With PBEsol+U, we obtain for LiLa2FeO6 (R-3) (remark: not the ground state) a highest spin magnetic moment among all atomic sites of 2.739 μ_B.
Calculations on a neutral Nb-on-Mo antisite defect (site 2 of 5) in C1 Mo5 N7 Nb3 (#6) (32-atom supercell, referenced to the pure elements) with SevenNet-0 (machine-learned potential) yield a ΔE_f of -1.0 eV.
With rev-vdW-DF2, we obtain for a sheet of Te6 Ti2 Zr1 (#162) (1 layer thick) a formation energy per atom of -0.7 eV atom⁻¹.
With DFT-r2SCAN, we obtain for C1 N3 Nb2 Ti2(110) surface (#123) (d_slab = 6.5 Å) an average nearest-neighbour interatomic distance of 2.091 Å, a slab thickness d between the centres of the outermost atoms of 4.576 Å and a closest atom–atom distance of 1.982 Å.
Calculations on a neutral Ca vacancy (4-fold site) in Ca3 Pd2 (#148) (30-atom supercell) with DFT-r2SCAN yield an average nearest-neighbor outward relaxation at the defect site of 0.159 Å and a greatest distance moved by any host atom of 0.463 Å.
With DFT-r2SCAN, we obtain for the (111) surface of vacancy-ordered double perovskite Rb2HfCl6 (Fm-3m) (5.8 Å film) a specific surface energy of 0.1 J/m^2.
Calculations on Si6 Ta1 V2(001) surface (#21) (d_slab = 19.2 Å) with DFT-HSE06 (remark: doubtful: it includes the strain energy of another functional's geometry) yield a specific surface energy of 2.4 J/m^2.
Calculations on the (101) surface of scheelite-type CaMoO4 (I41/a) (9.5 Å film) with DFT-HSE06 yield a theoretical direct gap E_g,dir of 5.389 eV. In experiments on bulk CaMoO4 (tetragonal scheelite, I41/a), the band gap is 4.5 eV (single crystal, optical absorption).
Calculations on Sn5Ge4Si3 (Cm) with HSEsol yield a density of states within about 0.4 eV of the Fermi energy of 0.074 states/eV per atom.
With DFT-r2SCAN, we obtain for a Pt-on-Ni substitution (4-fold site) in Ca2 Ni3 Si4 Zn1 (#21) (1 out of 9) a density of states within about 0.4 eV of the Fermi energy of 0.407 states/eV per atom.
With rVV10, we obtain for an I-on-Te substitution (site 1 of 5) in Hf3 Se3 Te5 Zr1 (#156) (1 out of 20) an energy of substitution of -0.6 eV.
Calculations on a neutral Y vacancy (next to 3 P and 3 S) in Y8P3S4 (C2/m) (30-atom cell) with DFT-HSE06 yield a density of states within about 0.4 eV of the Fermi energy of 0.294 states/eV per atom.
With DFT-r2SCAN, we obtain for a Zn-on-Cd substitution in Ca1 Cd1 K2 Sb2 (#115) (1 out of 4) a lattice constant a of 4.965 Å, a c lattice constant of 8.371 Å, an average distance from the dopant site to its 4 nearest neighbors of 2.967 Å and a ΔV/V (per-atom volumes) of -1.106 %.
Calculations on a W-on-Mn substitution in L12 MnNi3 (#221) (1 out of 8) with PBEsol+DMFT yield a largest paramagnetic-state d-shell local moment at long times of 3.435 μ_B and a largest instantaneous d-electron local moment of 3.615 μ_B.
With DFT-HSE06, we obtain for As1 Ga3 In1 Sb3 (#160) a density of states within about 0.2 eV of the Fermi energy of 0.032 states/eV per atom.
Calculations on a neutral In vacancy in Ag1 Cu4 In1 (#216) (24-atom supercell) with DFT-PBEsol yield a density of states within about 0.4 eV of the Fermi energy of 0.344 states/eV per atom.
Calculations on Mg3 Y1 Zn3(0001) surface (#176) (d_slab = 9.1 Å) with r²SCAN+D3(BJ)-ATM yield a work function φ of 3.7 eV.
Calculations on Hg3 S2 Se1(010) surface (#9) (d_slab = 6.3 Å) with SevenNet-l3i5 (machine-learned potential) yield a specific surface energy of 0.2 J/m^2.
Calculations on Al2 Ge1 La2(100) surface (#63) (d_slab = 6.1 Å) with rMS-RPBEl (remark: doubtful: the cells may differ in a second way, such as a distortion that only some of them made, so their differences needn't come from the stated change) yield a density of states within about 0.2 eV of the Fermi energy of 0.614 states/eV per atom.
Calculations on Cs1 H1 Na1 P1 (#156) with HISS yield a theoretical band-gap energy of 2.2 eV.
With DFT-HSE06, we obtain for the (010) surface of CdHgSe2 (Cm) (10.8 Å film) an E_vac − E_CBM of 4.5 eV.
With DFT-PBEsol, we obtain for a (10-11) film of Pt1 Rh1 (roughly 9 Å in thickness, corresponding to a {533} face of the cubic parent) a work function φ of 5.5 eV.
With DFT (LDA), we obtain for MgYAgAu (I4/mmm) a formation energy per atom of -0.5 eV atom⁻¹.
Calculations on a Cl-on-S substitution (site 1 of 2) in Pt2 S2 Se1 Te1 (#11) (1 out of 8) with vdW-DF2 (remark: doubtful: it includes the strain energy of another functional's geometry) yield an energy of substitution of 0.1 eV.
Calculations on Al2 Cu3 Sc1 Se8 Si1 (#81) with HSE03 yield a theoretical band-gap energy of 2.5 eV.
With DFT-r2SCAN, we obtain for Ag substituting for Pd in B2 MnPd (Pm-3m) (1 in 16) a density of states within about 0.4 eV of the Fermi energy of 0.483 states/eV per atom, a total magnetization of the cell of 0.000 μ_B and a highest spin magnetic moment among all atomic sites of 4.183 μ_B.
With DFT-PBEsol, we obtain for Ag1 Au1 La2 Mg4(110) surface (#38) (d_slab = 9.9 Å) a work function φ of 3.5 eV.
Calculations on a neutral Yb-on-K antisite defect in Cs1 K2 O8 P2 Yb1 (#164) (28-atom supercell) with TASK (remark: 4f levels left out; 4f moments left out) yield a theoretical largest energy gap near the Fermi level of 7.649 eV and a theoretical highest occupied to lowest unoccupied eigenvalue gap of 0.000 eV.
Calculations on Co6 Ni1 Pd1 (#156) with SevenNet-0 (machine-learned potential) yield a volume of 12 A^3/atom.
With HSEsol, we obtain for the (11-20) surface of V4InAlC2 (P-6m2) (5.9 Å film) a density of states within about 0.2 eV of the Fermi energy of 0.310 states/eV per atom.
With DFT-r2SCAN, we obtain for a Zn-on-Al substitution in Al3 Nb4 (#65) (1 out of 12) an energy of substitution of 0.2 eV.
Calculations on a Fe-on-Au substitution in Al1 Au1 (#62) (x_Fe = 25%) with DFT-HSE06 yield a density of states within about 0.4 eV of the Fermi energy of 0.230 states/eV per atom, a spin polarization near the Fermi level of -12.70 %, a total magnetization of the cell of 2.526 μ_B and a highest spin magnetic moment among all atomic sites of 2.833 μ_B.